Calculated properties

crystal  symmetry  system  method  remark  result  experiment
scheelite-type silver pertechnetate  -  -  r2SCAN+rVV10  -  volume 13.1 Å³/atom  volume = 13.84 Å³/atom (100 K, diffraction)
Ba2NbMoO6  Fm-3m  -  DFT (r2SCAN)  -  volume 13.7 Å³/atom  -
YAlGe  Cmcm  -  DFT (r2SCAN)  -  share of sunlight that a flat surface absorbs 46 %; plasmonic quality −ε1/ε2 at 300 nm 0.35; reflectance at 300 nm 55 %; transmittance of daylight through a film 10 nm thick 22 %; contrast of the reflectance between polarisations at 300 nm 15 points; ratio of the second-greatest to the greatest of the three principal plasma energies 0.87  -
TiGeSi  Cmcm  -  DFT (r2SCAN)  -  density 5.43 g/cm³; cohesive energy 4.89 eV/atom; states at Fermi level 0.228 per eV per atom  -
SrOI2  R3m  -  DFT (r2SCAN)  -  density 4.58 g/cm³; energy above competing phases 106 meV/atom; cohesive energy 3.36 eV/atom  -
NaBaCoH6  P63mc  -  DFT (r2SCAN)  without LO-TO splitting  highest zone-center phonon 1840 cm-1  -
CaCd(SeCN)4  P-1  gap: own, wavelength: 589, thickness: 500  r2SCAN with independent particles and r2SCAN's gap, where absorption reaches 1 per μm  -  photon energy at which absorption reaches 1 per μm 3.43 eV  -
Al5Zr19N24  P3m1  -  DFT (r2SCAN)  -  formation energy -1.83 eV/atom  -
SrMg2Cd  Cmcm  -  DFT (r2SCAN)  -  computed band gap 0.00 eV  -
ScCo2Zn3  Cmmm  -  DFT (r2SCAN)  -  density 6.87 g/cm³; energy above competing phases 97 meV/atom; cohesive energy 3.12 eV/atom; states at Fermi level 0.49 per eV per atom  -
KBOC  R3m  gap: HSE06, wavelength: 532, thickness: 500  r2SCAN with independent particles and HSE06's gap, at 532 nm  -  refractive index at 532 nm, if that lies below the direct gap 1.58; birefringence at 532 nm, if that lies below the direct gap 0.041  -
ICl2F  P6122  -  rev-vdW-DF2  -  volume 27.5 Å³/atom  -
Mg2AuAl3  P63/mmc  -  DFT (r2SCAN)  -  formation energy -0.27 eV/atom  -
NaBeBr3  C2/c  -  r2SCAN+rVV10  -  formation energy -1.38 eV/atom  -
SrAu2Al2  P4/nmm  -  r2SCAN+rVV10  -  formation energy -0.67 eV/atom  -
ZnHfN2  P3m1  -  DFT (r2SCAN)  -  formation energy -1.17 eV/atom  -
InGeTe  R-3m  -  r2SCAN+rVV10  -  computed band gap 0.00 eV  -
K3BP2  Immm  -  DD-r2SCANH  -  excess of the least direct gap over the band gap by DD-r2SCANH 0.30 eV  -
FeTeS  P213  -  DFT (r2SCAN)  -  volume 16.7 Å³/atom  -
Ti3InB  Pm-3m  -  DFT (PBEsol)  -  density 5.68 g/cm³; states at Fermi level 0.73 per eV per atom  -
CaZn(SCN)4  C2  -  DFT (r2SCAN)  -  static dielectric constant 5.7  -
Ba2LaGaO5  Pbcm  -  DFT (r2SCAN)  -  lattice thermal conductivity in its best direction at 300 K by the Boltzmann equation in r2SCAN 1.52 W/(m K); free path beyond which half of the heat is carried at 300 K by the Boltzmann equation in r2SCAN 12.8 nm; mean lattice thermal conductivity with one isotope of each element at 300 K by the Boltzmann equation in r2SCAN 1.43 W/(m K); share of the heat-carrying phonons' scattering that is by four-phonon collisions at 300 K by the Boltzmann equation in r2SCAN 17 %  -
Ac3Po4  I-43d  -  DFT (PBEsol)  -  mean linear thermal expansion at 300 K in the full quasi-harmonic approximation by PBEsol 17.9 10⁻⁶/K; share of the positive part of the expansion at 300 K that modes with a negative Grüneisen parameter cancel, by PBEsol 0.0 %  -
tungsten sulfide tetrabromide  I4  -  r2SCAN+rVV10  -  magnetic moment 0.00 μB/atom  -